Simulation summary

We ran PBEsol on BAl6P2As5 (Imm2) and found that its computed smallest valence-to-conduction band gap at the same k-point is 0.571 eV.

When tetragonal Al1 Na1 Se4 Si1 (I$\bar{4}$, no. 82) (on the lattice of AgAlSiSe4) is calculated with v2-sregTM, the computed smallest valence-to-conduction band gap at the same k-point is 3.089 eV.

When orthorhombic O5 Ta2 (Cmmm, no. 65) is calculated with optB88-vdW, the computed smallest valence-to-conduction band gap at the same k-point is 2.881 eV. In the lab, O5 Ta2 (Amm2) shows a band gap of 4.0 eV (powder, diffuse reflectance).

We ran HSE06 on monoclinic ordered Mg$_{0.5}$Zn$_{0.5}$Se$_{0.75}$Te$_{0.25}$ (C2, no. 5) and found that its computed smallest valence-to-conduction band gap at the same k-point is 2.792 eV and its directionally averaged hole effective mass (harmonic mean) is 0.387 m_0.

We ran rev-vdW-DF2 on MgBeSnPbAs4 (C2) (remark: doubtful: the gap is so narrow that the bands may be crossed or inverted) and found that its computed smallest valence-to-conduction band gap at the same k-point is 0.057 eV.

We ran WC on orthorhombic Ba3 Cd1 O4 (Amm2, no. 38) and found that its computed smallest valence-to-conduction band gap at the same k-point is 0.209 eV.

We ran HSE06+D3(BJ) on triclinic C$_{52}$H$_{62}$Si$_{2}$ (P$\bar{1}$, no. 2) and found that its computed smallest valence-to-conduction band gap at the same k-point is 0.891 eV.

When monoclinic Ag1 C1 N1 S1 (C2/c, no. 15) (+6.75% shear strain between [100] and [010]) is calculated with evGW0@r2SCAN, the computed smallest valence-to-conduction band gap at the same k-point is 4.196 eV.

We ran r²SCAN on Rb5AgAs2 (R-3m) and found that its computed smallest valence-to-conduction band gap at the same k-point is 1.204 eV.

We ran HSE06 on Ni2In-type SrF$_{2}$ and found that its computed smallest valence-to-conduction band gap at the same k-point is 8.143 eV and its optical transition energy (median) is 16.86 eV.

We ran evGW0@r2SCAN on Mg2SnTe4 (I-42m) and found that its computed smallest valence-to-conduction band gap at the same k-point is 2.694 eV.

We ran HSE06@PBE on trigonal ordered In$_{0.625}$Ga$_{0.375}$Se (P3m1, no. 156) and found that its computed smallest valence-to-conduction band gap at the same k-point is 1.103 eV.

We ran HSE06 on cubic Ge1 Hf1 O3 (Pm$\bar{3}$m, no. 221) (at 3 GPa) and found that its computed smallest valence-to-conduction band gap at the same k-point is 2.865 eV.

We ran B3PW91 on rock-salt SrO and found that its computed smallest valence-to-conduction band gap at the same k-point is 5.195 eV, its isotropic shear modulus μ (Hill approximation) is 58.94 GPa, its VRH Young's modulus is 145.6 GPa, its elastic stiffness coefficient c$_{11}$ is 175.8 GPa, its elastic stiffness coefficient c$_{44}$ is 56.31 GPa and its transverse elastic wave velocity in the polycrystal is 3.440 km s⁻¹. In the lab, it shows a smallest direct gap of 5.79 eV (NaCl type, single crystal, 2 K, direct gap at X point), a shear modulus of 59.1 GPa (rock salt, single crystal, 298 K, Hill average from single-crystal constants, ultrasonic pulse), a Young's modulus of 143 GPa (cubic, polycrystal, 293 K, isotropic average from single-crystal data), a C11 of 160.1 GPa (rock salt, single crystal), a C44 of 55.6 GPa (rocksalt) and a transverse speed of sound of 3.43 km/s (300 K, Hill average of single-crystal elastic constants).

We ran PBEsol on rhombohedral ordered Mg$_{0.2}$Zn$_{0.8}$Se$_{0.4}$Te$_{0.6}$ (R3m, no. 160) (+2% uniaxial strain along [11-20], other dimensions held) and found that its computed smallest valence-to-conduction band gap at the same k-point is 0.537 eV.

When tetragonal Cd1 Pb6 Te7 (I4/mmm, no. 139) is calculated with evGW0@r2SCAN, the computed smallest valence-to-conduction band gap at the same k-point is 1.275 eV.

When monoclinic ordered Ge$_{0.875}$Si$_{0.125}$ (Cm, no. 8) (+1.5% uniaxial strain along [100]) is calculated with rSCAN, the computed smallest valence-to-conduction band gap at the same k-point is 0.470 eV.

When cubic F6 Na1 Ta1 (Fm$\bar{3}$m, no. 225) (+2% biaxial strain in the (111) plane) is calculated with DD-r2SCANH, the computed smallest valence-to-conduction band gap at the same k-point is 13.10 eV.

When hexagonal La1 Se1 Te1 Tl1 (P$\bar{6}$m2, no. 187) is calculated with B3LYP, the computed smallest valence-to-conduction band gap at the same k-point is 3.221 eV.

When orthorhombic As2 K2 Sn1 (Ibam, no. 72) is calculated with DD-r2SCANH, the computed smallest valence-to-conduction band gap at the same k-point is 2.126 eV.

We ran HSE03 on monoclinic ordered Ag$_{2}$Al$_{0.5}$Ga$_{0.5}$BS$_{4}$ (C2, no. 5) and found that its computed smallest valence-to-conduction band gap at the same k-point is 2.919 eV.

When trigonal B2 Ca1 F8 (P$\bar{3}$m1, no. 164) (+1.6% biaxial strain in the (0001) plane, other dimensions held) is calculated with HSE06, the computed smallest valence-to-conduction band gap at the same k-point is 10.07 eV.

We ran r²SCAN on Ba2GeSe4 (P21/m) (+1% biaxial strain in the (100) plane) and found that its computed smallest valence-to-conduction band gap at the same k-point is 1.928 eV.

We ran HSE06 on orthorhombic Au1 Li1 Se1 (Cmcm, no. 63) and found that its computed smallest valence-to-conduction band gap at the same k-point is 2.288 eV.

When trigonal Br1 Co1 Te1 (P3m1, no. 156) (on the lattice of RhTeBr) is calculated with DD-RSH-CAM, the computed smallest valence-to-conduction band gap at the same k-point is 2.351 eV.

When 1T-HfSe$_{2}$ is calculated with r2SCANh, the computed smallest valence-to-conduction band gap at the same k-point is 2.311 eV. Experiment gives it a smallest direct gap of 2.02 eV (1T, reflectivity).

When orthorhombic Ga1 O4 V1 (Cmcm, no. 63) is calculated with TASK, the computed smallest valence-to-conduction band gap at the same k-point is 4.004 eV.

We ran SCAN on monoclinic Ag1 Bi1 Ca2 Se4 (P2/m, no. 10) and found that its computed smallest valence-to-conduction band gap at the same k-point is 0.974 eV.

When tetragonal ordered LaCd$_{0.5}$Zn$_{0.5}$BiO (P$\bar{4}$m2, no. 115) is calculated with BEEF-vdW, the computed smallest valence-to-conduction band gap at the same k-point is 0.287 eV.

We ran LDA on tetragonal ordered Mg$_{0.2}$Cd$_{0.4}$Zn$_{0.4}$O (I$\bar{4}$m2, no. 119) and found that its computed smallest valence-to-conduction band gap at the same k-point is 0.383 eV.

When antiferrodistortive SrTiO$_{3}$ (-3% biaxial strain in the (001) plane, other dimensions held) is calculated with PBEsol0, the computed smallest valence-to-conduction band gap at the same k-point is 4.364 eV. As measured, unstrained SrTiO3 (I4/mcm) has a band gap of 3.2 eV (single crystal, 4.2 K, spectroscopic ellipsometry).

We ran HSE06 on monoclinic Ba1 Sb3 (P2$_{1}$/c, no. 14) (at 2 GPa) and found that its computed smallest valence-to-conduction band gap at the same k-point is 0.904 eV.